| crystal | symmetry | system | functional | remark | result | expt. |
|---|---|---|---|---|---|---|
| VNbCN | I41md, no. 109 | - | DFT-HSE06 | doubtful: it includes the strain energy of another functional's geometry | formation energy from the elements -0.80 eV/atom | - |
| MnV2O4 | Fd-3m, no. 227 | on the lattice of ZnV2O4 | TASK | - | net magnetization 1.29 Bohr magnetons per atom | unstrained MnV2O4 (spinel, Fd-3m): saturation moment per atom 0.293 μB |
| Ba2CuAgCd2S5 | Cm, no. 8 | - | SG4 | - | orientationally averaged effective hole mass (harmonic average) 0.732 mₑ; mixing energy relative to Ba2Cu2Cd2S5 and Ba2Ag2Cd2S5 in the C2/m structure 0.461 meV atom⁻¹ | - |
| ZnSnF6 | R-3 | -1.5% biaxial strain in the (0001) plane | DFT-PBEsol | - | cell volume per atom 13.4 Å³ per atom | unstrained ZnSnF6 (R-3): volume 13.55 Å³/atom (diffraction) |